According to r²SCAN+rVV10, Zr3Pb3C4Ge2 (space group P3m1) has a volume of 20.2 Å³ per atom.
At the PBEsol level, Zn3P2 (space group Ia-3) (at p = 5 GPa) shows a volume of 17.0 Å³ per atom. Measurements on Zn3P2 (P42/nmc) at ambient pressure find a volume of 18.59 Å³/atom (diffraction).
According to PBEsol, Mg3CdSnSiO8 (space group R3m) has an elastic constant C33 of 243.4 GPa, an elastic constant C44 of 60.70 GPa, a Poisson's ratio (Hill average) of 0.320, a longitudinal speed of sound in a polycrystal of 6.936 km/s, a transverse speed of sound in a polycrystal of 3.569 km/s and an elastic Debye temperature of 533.8 K.
At the MACE-MPA-0 (machine-learned potential) level, CaCd3Zn2O6 (space group P3m1) shows a lowest optical phonon at the zone centre (negative if imaginary) of 15.93 cm⁻¹.
At the SevenNet-l3i5 (machine-learned potential) level, TiIrNi2Si4 (space group Pm) shows a volume of 12.9 Å³ per atom.
According to r²SCAN+rVV10, Pd3Bi2AlI2 (space group I-4m2) has a volume of 25.0 Å³ per atom.
According to PBE+D3(BJ), monoclinic NbTe2 (space group C2/m) (+1.6% biaxial strain in the (001) plane, other dimensions held) has a density of states within about 0.2 eV of the Fermi level of 0.415 states/eV per atom, an energy relative to the unstrained cell of 4.345 meV/atom and a mean in-plane stress, positive in tension of 1.984 GPa.
According to revPBE, an ultrathin sheet of NbSSe (remark: doubtful) has a work function of 5.79 eV.
At the MEAM (force field) level, Cu3Au-type PtCu3 (at p = 2.5 GPa) shows a volume of 12.5 Å³ per atom.
At the GW (G₀W₀@PBE) level, Zr3SnO8 (space group I-42m) shows a theoretical smallest direct gap of 5.090 eV.
According to r²SCAN, SnSi2Ge3 (space group Cm) (Cm order with 44% unlike pairs) (remark: doubtful: the gap is so narrow that the bands may be inverted) has a hole mass (harmonic mean over directions) of 0.098 m_e.
According to PBEsol, NiAlF5 (space group C2/m) (-0.8% biaxial strain in the (001) plane) has a largest spin moment on one atom of 1.696 μB, an energy relative to the unstrained cell of 1.818 meV/atom and a mean in-plane stress, positive in tension of -2.436 GPa.
According to r²SCAN, TlNiSnO4 (space group P-3m1) has a largest spin moment on one atom of 1.660 μB.
According to PET-OMAD-S (machine-learned potential), SrHfO3 (space group P4mm) has a volume of 13.8 Å³ per atom.
At the HSE06+D3(BJ)-ATM level, In3GaN4 (space group R3m) shows a theoretical band gap of 0.81 eV.
At the LDA level, Cu6Ir3Pt (space group P-6m2) shows a theoretical band gap of 0.00 eV.
At the MACE-MPA-0 (machine-learned potential) level, MnNi2P (space group Fm-3m) (remark: without LO-TO splitting) shows a highest zone-center phonon frequency of 254 cm⁻¹.
At the PBEsol level, Ti2SiGeO8 (space group Imm2) shows a hole mass (harmonic mean over directions) of 1.610 m_e.
At the PBEsol level, VPtSi (space group F-43m) shows a density of states within about 0.2 eV of the Fermi level of 0.812 states/eV per atom, a mean Fermi velocity of 1.681 10⁵ m/s, a spin polarisation near the Fermi level of 95.56 % and a largest spin moment on one atom of 0.977 μB.
According to PBEsol, rock-salt ZrN has a bulk modulus of 270 GPa. As measured, it has a bulk modulus of 248 GPa.
According to PW91, Hf2WTiO8 (space group Pm) (-1.6% biaxial strain in the (001) plane) has a net magnetic moment of 0.05 μB per atom.
At the PBEsol level, Ba2TiSnO6 (space group P4/mmm) (under uniaxial strain of +4.5% in the [110] direction, other dimensions fixed) shows a hole mass (harmonic mean over directions) of 1.133 m_e, an energy relative to the unstrained cell of 22.48 meV/atom and a uniaxial stress, positive in tension of 11.91 GPa.
According to PBEsol, half-Heusler ScPdSb (space group F-43m) has a theoretical band gap of 0.28 eV. When ScPdSb (F-43m) is measured, the band gap is 0.23 eV.
At the PET-OMat-S (machine-learned potential) level, Sc2InGaN4 (space group P3m1) (P3m1 site ordering, fraction of unlike pairs = 10%) shows a volume of 14.3 Å³ per atom.